[rVV10] ScPbPBr2 [P-6m2, no. 187], lattice parameters set to ScPbPI2 values: theoretical min. direct gap = 1.027 eV
[DFT (PBEsol)] Ga3AlN4 [P3m1]: theoretical min. direct gap = 2.151 eV [expt.: Ga3AlN4 (alloy, P63mc): band gap 3.95 eV (film, 106 nm, 300 K, spectroscopic ellipsometry)]
[revPBE] Sr2ZrSnO6 [I4/m]: theoretical min. direct gap = 3.885 eV
[HSE06@PBE] SiSe2 [I-42d, no. 122]: theoretical min. direct gap = 3.463 eV
[r²SCAN+D3(BJ)] tetragonal GeS2 [I-42d]: theoretical min. direct gap = 3.176 eV
[DFT (PBE)] Al2O3 [P3121, no. 152]: theoretical min. direct gap = 3.460 eV [expt.: Al2O3 (hR10, R-3c): band gap 8.7 eV (ceramic, >99% purity)]
[hybrid DFT (HSE06)] Ba2TiSnO6 [P4/mmm], +4.5% uniaxial strain along [110]: theoretical min. direct gap = 3.152 eV
[HSEsol] ZrSiC2 [P63mc]: theoretical min. direct gap = 1.222 eV
[GW (G0W0 from PBE)] CdI2-type HfSe2, shear strain of +1.2% between the [11-20] and [0001] directions: theoretical min. direct gap = 2.061 eV [expt.: unstrained HfSe2 (1T, P-3m1): smallest direct gap 2.02 eV (reflectivity)]
[HSE06@PBE] SnGeSb4Te8, two-dimensional (2D) nanosheet: theoretical min. direct gap = 0.673 eV
[HSE06@PBE] Al4B4N7As [Pmm2, no. 25]: theoretical min. direct gap = 2.164 eV
[DFT (LDA)] HfPtS4 [P2/m, no. 10], (100) biaxial strain, ε = +1.6%: theoretical min. direct gap = 0.809 eV
[PBE0@PBE] PbBr2, sheet: theoretical min. direct gap = 4.794 eV
[HSE06@PBE] Pb2SSe [P4/mmm, no. 123], +2% axial strain in the [001] direction: theoretical min. direct gap = 0.504 eV [expt.: unstrained PbS0.5Se0.5 (alloy, Fm-3m): band gap 0.33 eV (300 K)]
[vdW-DF-cx] Y3Sc2N5 [R-3m] (remark: doubtful: the gap is so narrow that the bands may be crossed or inverted): theoretical min. direct gap = 0.645 eV
[hybrid DFT (HSE06)] Lu2Si2O7 [Fd-3m, no. 227], lattice parameters set to Lu2Ti2O7 values: theoretical min. direct gap = 5.814 eV [expt.: unstrained Lu2Si2O7 (C2/m): optical gap 7.15 eV (10 K, exciton peak in synchrotron VUV luminescence excitation)]
[DFT (PBEsol)] Ge7Si9 [Pm], +1.2% biaxial strain in the (010) plane: theoretical min. direct gap = 0.400 eV
[r²SCAN0] Zn2Ta2O7 [Fd-3m, no. 227]: theoretical min. direct gap = 4.786 eV
[hybrid DFT (HSE06)] LaYTaNbO8 [P2]: theoretical min. direct gap = 5.261 eV
[SCAN] LaTeCl [P4/nmm, no. 129], -3.6% [110] uniaxial strain, lateral dimensions fixed: theoretical min. direct gap = 0.841 eV
[RPBE+D4+SOC] zinc-blende ZnS: theoretical min. direct gap = 2.363 eV [expt.: band gap 3.68 eV (cubic, 298 K)]
[hybrid DFT (HSE06)] YGa3N4 [Pm-3m]: theoretical min. direct gap = 0.292 eV
[AM05] rutile SnO2 [P42/mnm]: theoretical min. direct gap = 0.925 eV [expt.: band gap 3.5 eV (approximate)]
[DFT (PBEsol)] zinc-blende AlN: theoretical min. direct gap = 3.936 eV [expt.: AlN (F-43m): smallest direct gap 5.93 eV (film, spectroscopic ellipsometry)]
[GFN1-xTB (tight binding)] 2H-WSe2, (0001) in-plane biaxial strain of -4.5%, no out-of-plane cell relaxation: theoretical min. direct gap = 1.515 eV [expt.: unstrained WSe2 (P63/mmc): smallest direct gap 1.62 eV (300 K, piezoreflectance)]
[PBE0] MgZnSc4O8 [F-43m, no. 216], +2.4% axial strain in the [001] direction: theoretical min. direct gap = 6.064 eV
[vdW-DF-cx] MgHgSe2 [P3m1, no. 156], -0.75% axial strain in the [1-100] direction: theoretical min. direct gap = 0.430 eV
[HSE06@PBE] HfPt2SSe5, sheet, -1% uniaxial strain along a shortest lattice vector: theoretical min. direct gap = 1.716 eV
[HSE06@PBE] Ge4SSe3 [Pm, no. 6]: theoretical min. direct gap = 1.579 eV
[GFN1-xTB (tight binding)] HfTi3O8 [P-4m2], +0.5% biaxial strain in the (100) plane: theoretical min. direct gap = 1.532 eV
[DFT (PBE)] Sc3InAlN5 [Cm, no. 8], (100) in-plane biaxial strain of +3.6%, no out-of-plane cell relaxation: theoretical min. direct gap = 1.381 eV
[HSE06@PBE] SiO2 [I4/mmm, no. 139], -1% axial strain in the [100] direction: theoretical min. direct gap = 7.191 eV [expt.: unstrained SiO2 (P42/mnm): optical gap 8.75 eV (single crystal, 290 K, optical absorption threshold)]